Computed values

When CuPt [P4/mmm] is calculated with DFT-PBEsol, the electronic density of states near the Fermi level (within about 0.2 eV) is 1.062 states/eV per atom and the average Fermi velocity is 3.752 10⁵ m/s.

When Sc₂N [I4₁/amd] is calculated with MACE-MPA-0 (machine-learned potential), the frequency of the lowest Γ-point optical mode (negative values denote imaginary frequencies) is 171.4 cm-1.

We ran DFT (r2SCAN) on Ir₆Zn₃ZrAl₂ [Immm] (+1.5% biaxial strain in the (100) plane) (remark: without LO-TO splitting) and found that its ω_max(Γ) is 312 cm-1.

When CaTaNO2 [P4mm] is calculated with MS0, the ΔHf is -2.44 eV/atom.

We ran hybrid DFT (HSE06) on molybdenum diphosphide [C2/m] (at 9 GPa) and found that its calculated band gap is 0.00 eV. Experimentally, MoP2 (orthorhombic Cmc21) at ambient pressure has a band gap of 0 eV (metallic, no gap).

We ran TM on Y3Sb2Te [P-3m1] and found that its cell volume per atom is 28.9 Å³/atom.

We ran DFT-PBEsol on MgPtZn [Pm] and found that its frequency of the lowest Γ-point optical mode (negative values denote imaginary frequencies) is 78.42 cm-1, its e-ph coupling constant is 0.342 and its electron mean free path λ (300 K) is 11.04 nm.

We ran DFT (r2SCAN) on CdZn₂S₂Se [Imm2] and found that its a-axis length is 3.951 angstrom, its b-axis lattice constant is 3.981 angstrom, its unit-cell parameter c is 17.09 angstrom, its theoretical density is 4.773 g/cm3 and its mean nearest-neighbour distance is 2.400 angstrom.